First-principles data

When MgZnCo4S8 in F-43m (-1% biaxial strain in the (111) plane) is calculated with DFT-HSE06, the calculated band gap is 1.70 eV. When TaTiW4 in C2/m (-1.6% uniaxial strain along [010]) is calculated with EAM (force field), the volume is 16.3 Å³/atom. When Ge2PbS3 in P-3m1 is calculated with B3LYP, the volume is 23.4 Å³/atom. When KAsS3 in No. 71 is calculated with DFT-r2SCAN, the volume is 28.0 Å³/atom. When Mg2YAsO6 in R3 (R3 order with 46% unlike pairs) is calculated with DD-RSH-CAM, the calculated band gap is 7.28 eV. When ordered In0.6Ga0.4P0.8As0.2 in No. 119 is calculated with GFN1-xTB (tight binding), the elastic constant C44 is 29.60 GPa, the Poisson's ratio (Hill average) is 0.329, the Vickers hardness (empirical estimate) is 3.992 GPa, the longitudinal speed of sound in a polycrystal is 4.754 km/s, the transverse speed of sound in a polycrystal is 2.402 km/s and the elastic Debye temperature is 275.1 K. When Sc2NbB6 in P6/mmm is calculated with DFT-r2SCAN, the volume is 9.6 Å³/atom. When Cu7Hg3 in No. 12 (+3% uniaxial deformation along [001]) is calculated with vdW-DF, the density of states within about 0.2 eV of the Fermi level is 0.267 states/eV per atom. We ran MS-PBEl on Ru3As in Pm-3n and found that its formation energy is 0.56 eV/atom. When ordered SrZr0.5Hf0.5O3 in No. 225 (constrained to the Sr2ZrTiO6 lattice) is calculated with r2SCAN+rVV10, the calculated smallest direct gap is 4.241 eV. When WNi8 in I4/mmm is calculated with DFT (LDA), the formation energy is -0.10 eV/atom. We ran DFT (LDA) on NaH2I in P21/m and found that its formation energy is -0.77 eV/atom. When IrMo in No. 166 is calculated with DFT-r2SCAN, the density of states within about 0.2 eV of the Fermi level is 0.770 states/eV per atom, the mean Fermi velocity is 6.584 10⁵ m/s and the energy relative to the Pmma structure is 231.2 meV/atom. We ran DFT-r2SCAN on LuLaO3 in No. 156 (+0.8% (11-20) biaxial strain) and found that its hole mass (harmonic mean over directions) is 1.230 m_e. We ran HISS on MnFeCo4Ga2 in P4/mmm and found that its density of states within about 0.2 eV of the Fermi level is 0.421 states/eV per atom, its spin polarisation near the Fermi level is -46.19 % and its largest spin moment on one atom is 3.759 μB. When ZrHf2Sr2O8 in No. 12 (constrained to the Ba2Hf2ZrO8 lattice) is calculated with DFT-PBEsol, the electron effective mass is 1.26 m_e. When PtCoO3 in No. 65 is calculated with DFT-PBEsol, the volume is 10.4 Å³/atom. When Mo15Ti in No. 221 is calculated with r2SCAN+SOC (remark: doubtful), the density of states within about 0.4 eV of the Fermi level is 0.499 states/eV per atom. When TaYO4 in No. 4 is calculated with LAK (remark: doubtful: it includes the strain energy of another functional's geometry), the formation energy is -3.55 eV/atom. In experiments on TaYO4 (M' monoclinic, P2/c), the formation enthalpy is -2067 kJ/mol (powder, 298 K, oxide melt solution calorimetry with literature oxide enthalpies). When CrNbF6 in No. 123 (constrained to the NbMoF6 lattice) is calculated with vdW-DF-cx, the calculated band gap is 0.00 eV. We ran DFT-HSE06 on In4CdP4S in No. 160 (-1% (0001) biaxial strain) and found that its calculated band gap is 1.36 eV. When FeZrLuGe2 in No. 12 is calculated with DFT-PBEsol (remark: without LO-TO splitting), the highest zone-center phonon is 331 cm-1. We ran DFT-PBEsol on AuBa2N in No. 63 and found that its formation energy is -0.59 eV/atom. We ran CAM-B3LYP on WCuO3F2 in No. 11 (at 16 GPa) and found that its largest spin moment on one atom is 0.807 μB.